Benchmark for La5Pb4 (Pnma)

### Formation energy
| source | value | notes |
|---|---|---|
| r²SCAN+rVV10 | -0.829 eV/atom | calculated |
| r²SCAN | -0.836 eV/atom | calculated |
| experiment | -622 kJ/mol, or -0.716 eV per atom | formation enthalpy, give or take 0.022, at 300 K, by direct isoperibol calorimetry |
| experiment | -621.4 kJ/mol, or -0.7156 eV/atom | formation enthalpy, direct isoperibol calorimetry |